Simulation summary

| Compound | Symmetry | Case | Functional | V/N [Å^3/atom] | expt. |
|---|---|---|---|---|---|
| ordered Na0.5Li0.5CaI3 | R3 | - | HSE06 hybrid DFT | 38 | - |
| Mo2S3 | P21/m | (001) biaxial strain, ε = +0.75% | r2SCAN meta-GGA | 17 | unstrained Mo2S3 (P21/m): volume 16.48 Å³/atom (diffraction) |